Simulation summary

## tetragonal Ti5MoRu4 (P4/mmm, no. 123)
r²SCAN results
calculated band gap: 0.0 eV

## orthorhombic Mn5Zn (Cmmm, no. 65)
GGA-PBEsol results
calculated band gap: 0.0 eV

## hexagonal gallium(II) sulfide, sheared by +6.75% between the [11-20] and [1-100] axes
LC-ωPBE results
calculated band gap: 6.8 eV
observed: unstrained GaS (P63/mmc): band gap 2.5 eV

## tetragonal PdNiSn4 (P4/mmm, no. 123), uniaxial [001] strain of +1.5%
SOGGA results
calculated band gap: 0.0 eV

## hexagonal Mg7P3 (P6_3mc, no. 186)
HSEsol results
calculated band gap: 0.0 eV

## monoclinic CdAl4As2P2S (Pm, no. 6), (001) biaxial strain, ε = -1.5%
GLLB-SC results
calculated band gap: 2.4 eV

## Ba4PBiS (I4mm)
HSE results
calculated band gap: 1.0 eV

## Bi2Se2Te (I4/mmm)
HSE results
calculated band gap: 0.0 eV
observed: Bi2Se2Te (alloy, R-3m): band gap 0.25 eV (ARPES at 10-80 K)